At the DFT (r2SCAN) level, Th₇Sb₆F₁₀ (P6̄, no. 174) shows a D_calc of 8.46 g cm⁻³, an energy relative to the most stable decomposition products of 87 meV/atom and a cohesive energy of the solid of 5.69 eV atom⁻¹. According to hybrid DFT (HSE06), the thallium oxide Tl₂O₃ (Ia3̄, no. 206) (non-spin-polarized) has a cell volume per atom of 14.7 Å³/atom. Experiment gives Tl2O3 (Ia-3) a volume of 14.65 Å³/atom (diffraction). According to DFT (r2SCAN), Re3Si (P42/n) has a modulus of elasticity in shear of 120 GPa and a Young's modulus of 320 GPa. According to DFT (r2SCAN), CsTa₁₄Si₁₄N₃₅ (P6̄, no. 174) has a D_calc of 7.07 g cm⁻³, an energy relative to the most stable decomposition products of 49 meV/atom, a cohesive energy of the solid of 6.64 eV atom⁻¹ and a total DOS at the Fermi energy of 0.19 per eV per atom. According to DFT (r2SCAN), La₆Nd₂O₁₀NF (P2/m, no. 10) (non-spin-polarized) has a D_calc of 6.63 g cm⁻³. At the DFT (PBEsol) level, the potassium hafnium zirconium nitride KHf₂Zr₂N₅ (R3̄m, no. 166) shows a K0 of 175 GPa. According to DFT (r2SCAN), the (001) face of V₂GeSiAs₂ (P4̄m2, no. 115) has a specific surface energy of 1.08 J/m^2. According to hybrid DFT (HSE06), Ag₄SnGe₃P₄H₁₂I₈Br₄ (P1, no. 1) has a calculated electronic band gap of 2.42 eV. According to r2SCAN+rVV10, the (001) face of zirconium tin telluride ZrSnTe (P4/nmm, no. 129) has a specific surface energy of 0.56 J/m^2. According to r2SCAN+rVV10, Li2TlMgSbSe4 (Cm) has a D_calc of 5.21 g cm⁻³, an energy relative to the most stable decomposition products of 37 meV/atom and a cohesive energy of the solid of 3.27 eV atom⁻¹. According to DFT (r2SCAN), the (001) surface of Ca2Sb (I4/mmm) has a specific surface energy of 0.53 J/m^2. At the r2SCAN+rVV10 level, the magnesium mercury zinc telluride MgHgZn₂Te₄ (I4̄, no. 82) shows a K0 of 46 GPa. According to r2SCANh, CdTe2 (Pa-3) has a net magnetization of 0.00 Bohr magnetons per atom. At the DFT (r2SCAN) level, NaPdIn₂ intermetallic (Fm3̄m, no. 225) shows a modulus of elasticity in shear of 21 GPa and a Young's modulus of 57 GPa. According to DFT (r2SCAN), CuAl5O8 (F-43m) has an E_form of -2.90 eV atom⁻¹. At the r2SCAN+rVV10 level, CsIn4As3S2 (P-4m2) shows a K0 of 44 GPa.